DFT results

r²SCAN gives WZrCaO6 (space group P312) a formation energy of -3.08 eV/atom.
r²SCAN+rVV10 predicts that Sc2Na2As2O (space group I4/mmm) has a volume of 19.7 Å³/atom.
r²SCAN+D3(BJ) gives C3H9ClSi (space group P2_1/m) a computed band gap of 6.47 eV.
GGA-PBEsol gives ZnBa2SeO6 (space group Fm-3m) (+1.2% uniaxial strain along [001]) a computed band gap of 0.00 eV.
vdW-DF-C09 gives TaNaO2 (space group P6_3/mmc) an elastic Debye temperature of 536.4 K.
rev-vdW-DF2 predicts that TaHfVS6 (space group R-3) (R-3 order with 100% unlike pairs) has a formation energy of -1.28 eV/atom.
rev-vdW-DF2 gives ReTe2Cl12 (space group P-1) (+2.4% uniaxial strain along [001], other dimensions held) a magnetic moment of 0.20 μB/atom.
r²SCAN gives La4SnPbO10 (space group P2/m) (+3% uniaxial strain along [010]) a computed band gap of 1.52 eV.
PBEsol+D3 gives SnCdCl6 (space group P312) (remark: without LO-TO splitting) a highest zone-center phonon of 303 cm-1.
PET-OMAD-S (machine-learned potential) predicts that Ag4YBa (space group F-43m) has a lowest optical phonon at the zone centre (negative if imaginary) of 67.68 cm⁻¹.
GGA-PBEsol predicts that bismuth-IV (-3% uniaxial strain along [010]) has a lattice constant a of 11.51 Å, a lattice constant b of 6.460 Å, a lattice constant c of 6.582 Å, a density of 11.34 g/cm³, a mean distance to the nearest neighbour of 3.284 Å and a shortest distance from Bi to its first shell of neighbours of 3.230 Å. In experiments on Bi (Cmce), a = 4.53, c = 4.87 Å (film, 1 layer, 295 K, STM, on the paper's own axes). In experiments on unstrained Bi (R-3m), the density is 9.78 g/cm³.
B1WC predicts that Be3MgSe4 (space group P-43m) (-1.5% biaxial strain in the (001) plane) has a computed band gap of 3.44 eV.
PBEsol+SOC gives Y2STeH2 (space group P-3m1) a hole mass (harmonic mean over directions) of 0.319 m_e.
GGA-PBEsol gives Ru2Co2Al7 (space group C2/m) a formation energy of -0.46 eV/atom.
GGA-PBEsol predicts that MgHf4N2Te (space group P-6m2) has a volume of 16.8 Å³/atom.
HSE06+D3(BJ) predicts that C8H6Se2 (space group P2_1/c) (on the lattice of C8H6S2) has a computed band gap of 3.09 eV.
GGA-PBEsol predicts that SiSe2 (silicon diselenide) (space group C222_1) has a volume of 27.9 Å³/atom. In the lab, SiSe2 (Ibam) shows a volume of 28.28 Å³/atom (diffraction).
WC gives MgPb5SeTe5 (space group P3m1) (remark: doubtful: it includes the strain energy of another functional's geometry) a formation energy of -0.47 eV/atom.
revTPSS predicts that Ni3Rh2 (space group I4/mmm) has a magnetic moment of 0.72 μB/atom.
r²SCAN gives In2GaAlN4 (space group Amm2) a computed band gap of 1.08 eV.
GGA-PBEsol gives Fe2V3Nb3 (space group Fmmm) (Fmmm order with 50% unlike pairs) a volume of 13.8 Å³/atom.
GGA-PBEsol gives Ni5Fe2Nb (space group I4/mmm) (remark: without LO-TO splitting) a highest zone-center phonon of 296 cm-1.
PET-OMat-S (machine-learned potential) gives Cu2Mg3Ca2 (space group C2/m) (remark: without LO-TO splitting) a highest zone-center phonon of 253 cm-1.
HSE06 predicts that Rh4CoAl5 (space group P4/mmm) has a transverse speed of sound in a polycrystal of 3.913 km/s and an elastic Debye temperature of 551.7 K.